{"formula": "Cu3PS4", "sg": "Pmn21", "xc": "HSE06 hybrid DFT", "computed electronic band gap [eV]": 2.5}
{"formula": "BaPo", "sg": "Fm-3m", "xc": "HSE06 hybrid DFT", "computed electronic band gap [eV]": 2.1}
{"formula": "ZnInPS", "sg": "R3m", "xc": "HSE06 hybrid DFT", "computed electronic band gap [eV]": 1.7}
{"formula": "trigonal CaZn2N2", "sg": "P-3m1", "measured": "band gap 1.9 eV (crystalline CaZn2N2, powder, 300 K, optical absorption)", "xc": "TASK", "computed electronic band gap [eV]": 1.7}
{"formula": "tetragonal ordered Mg0.2Hg0.8Te", "sg": "I-4m2", "xc": "HSE06 hybrid DFT", "computed electronic band gap [eV]": 0.4}
{"formula": "CaNb2O4", "sg": "Pbcm", "xc": "TASK", "computed electronic band gap [eV]": 1.9}
{"formula": "tetragonal AgZn2GaSe4", "sg": "I-42m", "xc": "DD-RSH-CAM with spin-orbit coupling", "computed electronic band gap [eV]": 2.3}
{"formula": "orthorhombic ordered ZnTe0.8S0.2", "sg": "Imm2", "xc": "r2SCAN meta-GGA", "computed electronic band gap [eV]": 1.5}
{"formula": "orthorhombic CsSm2CuS4", "sg": "Cmcm", "xc": "HSE06 hybrid DFT", "remark": "4f levels left out", "computed electronic band gap [eV]": 1.8}
{"formula": "cubic Ca3Rh4Ge4", "sg": "I-43m", "xc": "r2SCAN meta-GGA", "computed electronic band gap [eV]": 0.0}
{"formula": "monoclinic Ag2HgSnSeS3", "sg": "Cm", "xc": "HSE06 hybrid DFT", "computed electronic band gap [eV]": 0.8}
{"formula": "monoclinic K5Bi2As2", "sg": "C2/m", "xc": "r2SCAN+rVV10", "computed electronic band gap [eV]": 0.0}
{"formula": "Ag2SiO3", "sg": "P212121", "xc": "HSE06 hybrid DFT", "computed electronic band gap [eV]": 2.1}
{"formula": "Ca2Ti3O8", "sg": "C2/m", "xc": "HSE06 hybrid DFT", "computed electronic band gap [eV]": 4.5}
{"formula": "tetragonal HgBeS2", "sg": "I-42d", "xc": "DD-RSH-CAM with spin-orbit coupling", "computed electronic band gap [eV]": 2.9}
{"formula": "rhombohedral CaGeF6", "sg": "R-3", "xc": "HSE06 hybrid DFT", "computed electronic band gap [eV]": 8.9}
{"formula": "monoclinic Y2Te4O11", "sg": "C2/c", "xc": "PBE0", "computed electronic band gap [eV]": 5.5}
{"formula": "rhombohedral Ag3SnTe3", "sg": "R-3", "xc": "HSE06 hybrid DFT", "computed electronic band gap [eV]": 0.0}
{"formula": "hexagonal Th5Sn4", "sg": "P6_3/mcm", "xc": "r2SCAN+rVV10", "computed electronic band gap [eV]": 0.0}
{"formula": "monoclinic Zr2CuAs", "sg": "P2_1/m", "xc": "r2SCAN meta-GGA", "computed electronic band gap [eV]": 0.0}
{"formula": "monoclinic BaGdCl5", "sg": "C2/c", "xc": "HSE06 hybrid DFT", "computed electronic band gap [eV]": 5.2}
{"formula": "trigonal silicon telluride (Si2Te3)", "sg": "P-31m", "measured": "Si2Te3 (hexagonal, P-31c): band gap 1.89 eV", "xc": "HSE06 hybrid DFT", "computed electronic band gap [eV]": 0.0}
{"formula": "tetragonal indium monoxide (InO)", "sg": "I4/mmm", "xc": "HSEsol", "computed electronic band gap [eV]": 1.7}
{"formula": "monoclinic Ba2SiTe4", "sg": "P2_1/m", "xc": "HSE06 hybrid DFT", "computed electronic band gap [eV]": 1.9}